rhombohedral Ta<sub>3</sub>C<sub>2</sub>(10-11) surface (space group R-3c), 9.0 Å thick film; DFT (LDA); work function Φ 4.0 eV
Au(10-11) surface, 12.1 Å thick film; DFT-PBEsol (remark: doubtful); work function Φ 5.2 eV [experiment: Au (fcc, Fm-3m): work function 5.33 eV]
monoclinic Sc<sub>3</sub>Te<sub>4</sub>(001) surface (space group C2/m), 12.6 Å thick film; DFT-HSE06; work function Φ 4.5 eV
hexagonal LaPt<sub>2</sub>Ga(10-10) surface (space group P6<sub>3</sub>/mmc), 15.2 Å thick film; vdW-DF-C09; work function Φ 3.4 eV
monoclinic Pd<sub>2</sub>Au(001) surface (space group C2/c), 4.6 Å thick film; DFT-PBEsol; work function Φ 5.5 eV
orthorhombic Pt<sub>6</sub>Ni<sub>5</sub>P(001) surface (space group Immm), 5.7 Å thick film; DFT-PBEsol; work function Φ 5.4 eV
hexagonal RhCu<sub>3</sub>Ga<sub>3</sub>(0001) surface (space group P6<sub>3</sub>/m), 10.3 Å thick film; DFT-r2SCAN; work function Φ 4.7 eV
orthorhombic CaPdAs<sub>2</sub>(001) surface (space group Cmcm), 4.6 Å thick film; HSE03; work function Φ 4.3 eV